crystal & space group & case & theory & remark & result & experiment \\
\hline
Ga$_2$Y$_3$N$_5$ & #12 & - & DFT (r2SCAN) & - & electron effective mass m* 0.42 mₑ & - \\
W$_2$GeSn$_3$ & #8 & - & DFT (r2SCAN) & - & average distance from the Sn site to its 10 nearest neighbors 2.940 Å & - \\
C$_2$H$_6$Cd & #14 & - & r²SCAN+D3(BJ) & - & average distance from the Cd site to its 2 nearest neighbors 2.130 Å & - \\
VAg$_8$ & #139 & ferromagnetic configuration & DFT (PBEsol) & - & calculated E$_g$ 0.00 eV & - \\
Ta4MoRuC2N4 & Cm, No. 8 & +1.5% (001) biaxial strain & MACE-MPA-0 (machine-learned potential) & doubtful: it relaxed to a cell whose proportions differ from the given one's by over 8% & strain energy per atom 3.254 meV per atom; mean biaxial stress (tension positive) 3.031 GPa & - \\
Cd$_2$Mg$_6$S$_5$Te$_3$ & #156 & - & B3LYP & - & calculated direct band gap 1.744 eV & - \\
CTe$_2$ & #62 & - & r²SCAN+D3(BJ) & without LO-TO splitting & highest optical phonon frequency at Γ 1125 cm-1 & - \\
Ti$_7$GaN$_2$ & #225 & - & PBEsol+SOC & - & electronic DOS in a window of about ±0.2 eV centered on the Fermi energy 1.024 states/eV per atom & - \\
Co$_3$Pd & #187 & ferromagnetic configuration & hybrid DFT (HSE06) & - & calculated E$_g$ 0.00 eV & - \\
Sc$_3$Ru$_2$Zn$_4$ & #12 & - & PET-OMat-S (machine-learned potential) & - & modulus of rigidity (Hill average) 32.21 GPa; Young's modulus (Voigt–Reuss–Hill average) 86.67 GPa; Hill-averaged Poisson ratio 0.345; v$_L$ (polycrystal) 4.607 km s⁻¹; transverse wave speed c$_T$ in a polycrystalline solid 2.238 km s⁻¹; θ$_D$^el 290.2 K & - \\
ε1-Cu$_3$Ge & - & uniaxially strained by -2% along [100] & SOGGA11 & - & calculated E$_g$ 0.00 eV & - \\
Ti$_4$PbSiN$_2$ & #187 & fixed Ti$_4$SnSiN$_2$ cell & DFT (r2SCAN) & - & C$_{33}$ 294.4 GPa; C$_{44}$ 107.0 GPa; Hill-averaged Poisson ratio 0.288; v$_L$ (polycrystal) 6.433 km s⁻¹; transverse wave speed c$_T$ in a polycrystalline solid 3.509 km s⁻¹; θ$_D$^el 491.9 K & - \\
VRh2 & I4/mmm & - & DFT (PBEsol) & - & incompressibility 262 GPa & - \\
TaRu$_3$O$_8$ & #148 & - & DFT (PBEsol) & - & cell volume per atom 9.7 A^3/atom & - \\
USb & #225 & - & PBEsol+SOC & - & magnetic moment 1.08 μB/atom & - \\
Fe$_2$Co$_3$Pd$_4$ & #12 & - & DFT (r2SCAN) & - & cell volume per atom 13.2 A^3/atom & - \\
Al2ZrO5 & Cmcm & - & hybrid DFT (HSE06) & - & transverse wave speed c$_T$ in a polycrystalline solid 4.258 km s⁻¹; θ$_D$^el 635.0 K & - \\
Ag2CuIn4 & C2/m & at 2 GPa & PET-OMat-S (machine-learned potential) & - & cell volume per atom 21.4 A^3/atom & - \\
KAu2P & I-42d & - & hybrid DFT (HSE06) & doubtful & calculated E$_g$ 1.47 eV & - \\
Sc$_4$Ir$_3$ & #166 & - & PET-OMat-S (machine-learned potential) & without LO-TO splitting & highest optical phonon frequency at Γ 264 cm-1 & - \\
Na$_2$FeRuS$_6$ & #148 & - & TM & - & calculated E$_g$ 0.00 eV & - \\
Nb$_3$CrC$_2$N$_2$ & #156 & treated as non-magnetic & DFT (PBEsol) & - & electronic DOS in a window of about ±0.4 eV centered on the Fermi energy 0.547 states/eV per atom; energy relative to the FM-initialized state -28.89 meV per Cr atom & - \\
CsGaSe$_2$ & #71 & pressure: 8 GPa & TPSSh & - & calculated direct band gap 2.885 eV; 50th-percentile optical transition energy 6.866 eV & - \\
Nb$_8$Ta$_3$AlMo$_4$ & #221 & - & DFT (PBEsol) & - & electronic DOS in a window of about ±0.4 eV centered on the Fermi energy 0.896 states/eV per atom & - \\
KInMo2O8 & P-3m1 & - & DFT (LDA) & doubtful: it includes the strain energy of another functional's geometry & E$_f$ -2.18 eV per atom & - \\
Ta$_5$Ni & #123 & - & WC & - & electronic DOS in a window of about ±0.2 eV centered on the Fermi energy 1.185 states/eV per atom & - \\
Ba$_3$Mg$_6$Pt$_3$Ag$_2$Au & #42 & - & HSE12s & - & calculated E$_g$ 0.00 eV & - \\
Ti$_3$InO & #63 & - & DFT (r2SCAN) & - & a-axis lattice constant 3.060 Å; lattice parameter b 11.09 Å; lattice constant c 8.801 Å; ρ 6.101 g cm⁻³; average nearest-neighbor distance 2.231 Å; shortest O–X distance (X in the first shell) 2.052 Å & - \\
MgCdTe2 & Amm2 & +1% uniaxial strain along [010] & optB88-vdW & - & calculated E$_g$ 1.27 eV & - \\
Sn$_4$H$_8$N$_2$S$_2$ & #15 & biaxial ε$_∥$ = +2%, (001) plane & DFT (r2SCAN) & - & electron effective mass m* 0.68 mₑ & - \\
CoPt3 & Pm-3m & -1.5% uniaxial strain along [110] & DFT (PBEsol) & - & cell volume per atom 13.9 A^3/atom & unstrained CoPt3 (Pm-3m): volume = 14.06 Å³/atom (diffraction) \\
La$_2$MoO$_6$ & #68 & - & DFT (r2SCAN) & doubtful: it includes the strain energy of another functional's geometry & E$_f$ -3.24 eV per atom & - \\